{"compound": "intermetallic LaCuGa6", "space_group": "P4/mmm, tetragonal", "method": "r²SCAN", "V/N [Å³ per atom]": 18.6}
{"compound": "copper gallium silicide Cu7GaSi2", "space_group": "I4/mmm, tetragonal", "method": "MACE-MPA-0 (machine-learned potential)", "V/N [Å³ per atom]": 13.6}
{"compound": "cobalt carbide Co2C", "space_group": "Pnnm, orthorhombic", "method": "GGA-PBEsol", "V/N [Å³ per atom]": 8.9, "lab value": "volume 9.38 Å³/atom (diffraction)"}
{"compound": "palladium gold antimonide Pd5Au2Sb", "space_group": "I4/mmm, tetragonal", "method": "PET-OMat-S (machine-learned potential)", "V/N [Å³ per atom]": 16.6}
{"compound": "CaHI", "space_group": "P4/nmm, tetragonal", "method": "PET-OMat-S+D3(BJ) (machine-learned potential)", "V/N [Å³ per atom]": 22.5, "lab value": "volume 24.70 Å³/atom (diffraction)"}
{"compound": "MnNi3Te2Se2", "space_group": "Cmm2, orthorhombic", "method": "MACE-MPA-0 (machine-learned potential)", "V/N [Å³ per atom]": 21.1}
{"compound": "Sc4HfTiNb2Ge4", "space_group": "I-42m, tetragonal", "method": "MACE-MPA-0 (machine-learned potential)", "V/N [Å³ per atom]": 19.1}
{"compound": "intermetallic Co2AgCu", "space_group": "R3m, rhombohedral", "method": "EAM (force field)", "V/N [Å³ per atom]": 13.1}
{"compound": "nickel nitride Ni8N", "space_group": "Fm-3m, cubic", "method": "GGA-PBEsol", "V/N [Å³ per atom]": 10.0}
{"compound": "intermetallic Mo8Cr", "space_group": "I4/mmm, tetragonal", "method": "r2SCAN+rVV10", "V/N [Å³ per atom]": 15.1}
{"compound": "intermetallic La4In3", "space_group": "R-3, rhombohedral", "method": "GGA-PBEsol", "V/N [Å³ per atom]": 29.7}
{"compound": "ZnAlGaSe4", "space_group": "Imma", "method": "r²SCAN", "V/N [Å³ per atom]": 21.5}
{"compound": "Ni6ZnGa8", "space_group": "R-3", "method": "GGA-PBEsol", "V/N [Å³ per atom]": 13.5}
{"compound": "CdHg4SeS3Te", "space_group": "C222, orthorhombic", "method": "Stillinger-Weber (force field)", "V/N [Å³ per atom]": 27.1}
{"compound": "intermetallic Pd5Al2", "space_group": "C2/c, monoclinic", "method": "PET-MAD-S 1.6 (machine-learned potential)", "V/N [Å³ per atom]": 14.7}
{"compound": "Mg2SeI2", "space_group": "P-3m1", "method": "HSE06+D3", "V/N [Å³ per atom]": 28.5}
{"compound": "scandium palladium lead germanide ScPd6PbGe", "space_group": "P-6, hexagonal", "method": "r²SCAN", "V/N [Å³ per atom]": 16.6}
{"compound": "intermetallic Ru4RhNi3", "space_group": "Imm2, orthorhombic", "method": "PET-OMat-S (machine-learned potential)", "V/N [Å³ per atom]": 12.8}
{"compound": "rubidium silver fluoride RbAgF2", "space_group": "R-3m, rhombohedral", "method": "PET-MAD-S 1.6 (machine-learned potential)", "V/N [Å³ per atom]": 24.6}
{"compound": "barium thorium silver selenide Ba2ThAg2Se5", "space_group": "C2/m, monoclinic", "method": "PET-OMat-S (machine-learned potential)", "V/N [Å³ per atom]": 29.8}
{"compound": "yttrium scandium aluminum oxide Y16Sc3Al5O36", "space_group": "P1, triclinic", "method": "r²SCAN", "V/N [Å³ per atom]": 14.0}
{"compound": "intermetallic Rh2Pd", "space_group": "P-3m1, trigonal", "method": "r²SCAN", "V/N [Å³ per atom]": 14.1}
{"compound": "tantalum chromium sulfide Ta2CrS6", "space_group": "P-31m, trigonal", "method": "rev-vdW-DF2", "V/N [Å³ per atom]": 18.8}
{"compound": "Mn2Fe2Co", "space_group": "R3m", "method": "GGA-PBEsol", "V/N [Å³ per atom]": 10.1}